Simulation summary

- GaLu₃O₆ (space group R3, No. 146): PBE0 theoretical smallest direct gap 6.383 eV
- MgGeO₃ (space group Cm, No. 8), sheared by +4.5% between the [010] and [100] axes: DFT-HSE06 theoretical smallest direct gap 1.696 eV [experiment: unstrained MgGeO3 (Pbca): optical gap = 5.68 eV (polycrystal, 295 K, diffuse reflectance)]
- rhombohedral Cr₂S₃: HSE03 theoretical smallest direct gap 1.140 eV, highest spin moment of any atom 2.745 Bohr magnetons [experiment: band gap = 0.98 eV (powder, UV-Vis absorption), ordered moment = 1.82 μB (β, for Cr, 4.2 K, Cr III site)]
- Zr₃GeO₈ (space group P4/mmm, No. 123), at p = 4.5 GPa: PBE+rVV10L theoretical smallest direct gap 0.446 eV
- MoS2, sheet: DFT-r2SCAN theoretical smallest direct gap 1.754 eV
- GeSi₂N₄ (space group R3m, No. 160), under uniaxial strain of +2.4% in the [1-100] direction, other dimensions fixed: HSE06@PBE theoretical smallest direct gap 3.615 eV
- CuBr-IV (space group P4/nmm, No. 129): PBE+D3(BJ) theoretical smallest direct gap 0.887 eV [experiment: CuBr (F-43m): optical gap = 2.97 eV (the lowest exciton, extrapolated to 0 K)]
- Ca₃SeTe₂ (space group P-6m2, No. 187): DFT-PBE theoretical smallest direct gap 2.540 eV
- Al2PAs (space group P3m1), at 1 GPa: DFT (LDA) theoretical smallest direct gap 1.843 eV
- Hf₃ZrO₈ (space group C222, No. 21): AM05 theoretical smallest direct gap 4.258 eV
- Ga₂AlAs₃ (space group Imm2, No. 44), -0.8% biaxial strain parallel to (001): HSEsol theoretical smallest direct gap 1.709 eV
- zinc-blende AlP (space group F-43m), +3.38% shear strain between [110] and [001]: RPBE theoretical smallest direct gap 2.840 eV [experiment: unstrained AlP (F-43m): smallest direct gap = 3.56 eV (300 K)]
- LiInS₂ (space group P3m1, No. 156): mBJ theoretical smallest direct gap 1.857 eV [experiment: LiInS2 (Pna21): band gap = 3.56 eV (295 K, optical transmittance)]
- CdS (space group P6₃mc, No. 186): HSE06@PBE theoretical smallest direct gap 2.063 eV [experiment: CdS (sphalerite, F-43m): band gap = 2.4 eV]
- SnSiC₂ (space group R3m, No. 160), biaxially strained by +2.4% in the (0001) plane, cell otherwise fixed: PBE0@PBE theoretical smallest direct gap 3.648 eV
- HfGeO₄ (space group Cmmm, No. 65): DFT-PBEsol theoretical smallest direct gap 1.439 eV
- MoSSe, sheet: WC theoretical smallest direct gap 1.575 eV
- Cd₂SeTe (space group P-4m2, No. 115): DFT-HSE06 theoretical smallest direct gap 1.121 eV
- M'-YTaO4 (space group P2/c), started as Pc: DFT-PBEsol theoretical smallest direct gap 4.369 eV [experiment: YTaO4 (C2/c): band gap = 5.0 eV (transmittance)]
- B1 BaSe: DFT-PBE theoretical smallest direct gap 2.131 eV [experiment: smallest direct gap = 3.66 eV (NaCl structure, 2 K, at X)]
- Hf₂GeSiO₈ (space group C2/m, No. 12): HSE06@PBE theoretical smallest direct gap 3.560 eV
- HfGe₃O₈ (space group P-42m, No. 111): GW (G₀W₀@PBE) theoretical smallest direct gap 3.359 eV
- cubic LaAlO₃ (space group Pm-3m, No. 221), sheared by +1.5% between the [110] and [001] axes: DFT-PBE theoretical smallest direct gap 3.559 eV [experiment: unstrained LaAlO3 (R-3c): band gap = 5.6 eV (single crystal, optical measurement)]
- SnGeSi₄N₈ (space group Pm, No. 6), -1.5% biaxial strain parallel to (001): GFN1-xTB (tight binding) theoretical smallest direct gap 1.612 eV
- AlB5N6 (space group P-6m2): PBE+D4 theoretical smallest direct gap 3.229 eV
- NaYF₄ (space group R-3m, No. 166), +1% uniaxial deformation along [0001]: revTPSS theoretical smallest direct gap 7.075 eV
- KBiTi₂O₆ (space group Pmm2, No. 25), using the KBiZr₂O₆ cell parameters: DFT-PBE theoretical smallest direct gap 2.554 eV [experiment: unstrained K0.5Bi0.5TiO3 (alloy, P4mm): optical gap = 3.01 eV (ceramic, direct, (αhν)^2 plot, UV-visible Tauc plot)]
- BaAl₂TiO₆ (space group P4/mmm, No. 123): DFT-HSE06 theoretical smallest direct gap 1.727 eV
- Al₄TeSe₂S (space group P3m1, No. 156), +0.75% biaxial strain parallel to (0001): PBE0 theoretical smallest direct gap 2.807 eV
- ScN (space group P6₃/mmc, No. 194), -1.5% biaxial strain parallel to (0001): PBE0 theoretical smallest direct gap 2.904 eV [experiment: unstrained ScN (rock-salt, Fm-3m): smallest direct gap = 2.1 eV]
- MgLa₂GeO₆ (space group P4/mmm, No. 123): PBE0@PBE theoretical smallest direct gap 5.606 eV
- B3 AlAs, at p = 6 GPa: GW (G₀W₀@LDA) theoretical smallest direct gap 2.992 eV [experiment: AlAs (zincblende, F-43m) at ambient pressure: smallest direct gap = 3.14 eV (300 K, transmission)]